crystal; symmetry; system; method; remark; result; lab value
RuCoNiSi6; Imm2; -; PET-OMat-S (machine-learned potential); -; "shear modulus (Hill average) 42.87 GPa; Young's modulus (Hill average) 118.2 GPa"; -
MoAg; Cmmm; +1% uniaxial strain along [001]; PBE; -; lowest optical phonon at the zone centre (negative if imaginary) 56.74 cm⁻¹; -
orthorhombic Pb₂LaNbO₆; Pmm2; -; r²SCAN; -; volume 17.5 Å³ per atom; -
orthorhombic MnGeO₄; Cmmm; -; PBE; not the ground state; "shear modulus (Hill average) 96.42 GPa; Young's modulus (Hill average) 251.6 GPa; largest spin moment on one atom 2.697 μB; Poisson's ratio (Hill average) 0.305; longitudinal speed of sound in a polycrystal 7.902 km/s; transverse speed of sound in a polycrystal 4.188 km/s"; -
rhombohedral CuMnS₂; R3̄m; -; MACE-MPA-0 (machine-learned potential); -; "shear modulus (Hill average) 31.61 GPa; Young's modulus (Hill average) 81.21 GPa; elastic constant C11 80.62 GPa; elastic constant C12 20.96 GPa; elastic constant C13 49.07 GPa; elastic constant C33 274.5 GPa"; -
tetragonal PtCoPd; I4mm; using the FeCoPd cell parameters; PBE; -; computed band gap 0.00 eV; -
orthorhombic GdRu₂Al₁₀; Cmcm; -; PBE+U; -; net magnetic moment 0.00 μB per atom; -
RuVO4; Cmmm; -0.5% biaxial strain in the (001) plane; PBEsol; -; "density of states within about 0.2 eV of the Fermi level 0.586 states/eV per atom; energy relative to the unstrained cell 0.851 meV/atom; mean in-plane stress, positive in tension -2.243 GPa"; -
orthorhombic Ba₃HfZr₂O₉; Cmmm; under biaxial strain of -0.5% in the (001) plane; PET-OMAD-S (machine-learned potential); -; volume 14.4 Å³ per atom; -
monoclinic CrNb₂O₇; Cm; -; r²SCAN; -; net magnetic moment 0.20 μB per atom; -
hexagonal YAlO3; P63/mmc; +1.5% biaxial strain in the (11-20) plane; PBE; -; strain normal to the (11-20) plane -1.444 %; -
cubic Li₂AuSn; F4̄3m; P = 6 GPa; PBEsol+D3(BJ); -; volume 14.9 Å³ per atom; Li2AuSn (F-43m) at ambient pressure: volume = 16.68 Å³/atom (diffraction)